CaZn2N2 (P-3m1, No. 164) by HSE06 => calculated band gap 1.95 eV; vs observed: band gap = 1.98 eV (trigonal, isostructural to CaMg2N2, ceramic, 10 K, photoluminescence)
Hf7TiO16 (P-1), (111) surface by r²SCAN => surface energy 1.19 J/m2